| compound | symmetry | case | measured | theory | remark | result |
|---|---|---|---|---|---|---|
| FeCoNi | No. 44 | - | Fe0.333Co0.333Ni0.333 (alloy, Fm-3m): saturation moment per atom 1.702 μB (5 K, SQUID magnetometry) | LDA | - | magnetization M 1.33 μB per atom |
| TiTaSi4 | No. 12 | (110) face, 10.2 Å thin film | - | PBEsol | - | workfunction 3.71 eV |
| Pd4Ni2SnGe2 | No. 6 | - | - | optB88-vdW | doubtful: the cell and its end members may not have kept one structure | energy of mixing ΔE_mix (reference states: Pd4Ni2Ge3 and Pd4Ni2Sn3, both in space group Amm2) -11.78 meV/atom |
| MoRuN2 | No. 58 | (100) face, 9.9 Å thin film | - | PBE | - | E_surf 0.96 J/m2 |
| Na3BS3 | C2/c | - | - | r2SCAN | - | directional harmonic mean hole mass ⟨1/m_h*⟩⁻¹ 1.881 mₑ |
| ordered KCuCl1.5Br1.5 | No. 8 | - | - | PET-OMat-S (machine-learned potential) | - | average volume per atom 27.9 Å^3/atom |
| Rh2O3 | No. 167 | (0001) face, 9.4 Å thin film | - | WC | - | ionisation energy 4.88 eV |
| ordered Hf0.5Zr0.5O2 | No. 59 | (100) face, 3.6 Å thin film | - | HSE06@PBE | - | calculated energy band gap 5.52 eV |
| Ta2O5 | No. 59 | (010) face, 13.1 Å thin film | bulk Ta2O5 (phase not stated): band gap 3.9 eV | revPBE | - | calculated energy band gap 1.13 eV |
| stishovite (SiO2) | No. 136 | (110) face, 5.9 Å thin film | SiO2 (phase not stated): electron affinity 0.9 eV | PBE+D3(BJ) | - | electron affinity χ 4.23 eV |
| MoGeSi | No. 107 | neutral vacant Ge site, cell size N_atoms = 27 | - | PBEsol | - | average nearest-neighbor outward relaxation at the defect site -0.022 angstrom; largest displacement of a host atom 0.184 angstrom |
| Cd2MgSeTe2 | No. 156 | - | - | PBEsol | - | calculated energy band gap 0.56 eV |
| ZrPtS2Se2 | No. 6 | freestanding sheet, 2L | - | r2SCAN+D3(BJ) | doubtful | electron affinity χ 4.86 eV |
| ordered AlP0.4As0.6 | No. 160 | (11-20) face, 6.0 Å thin film | - | PBE | - | ionisation energy 5.42 eV |
| YInScAlO6 | No. 146 | Zn-for-Al substitution, 1 out of 4 | - | r2SCAN+D3(BJ) | - | calculated largest energy gap near the Fermi level 3.676 eV; calculated gap between the highest occupied and lowest unoccupied levels 0.000 eV |
| ordered Sb2S1.5Te1.5 | - | freestanding sheet | - | PW91 | doubtful | ionisation energy 5.91 eV |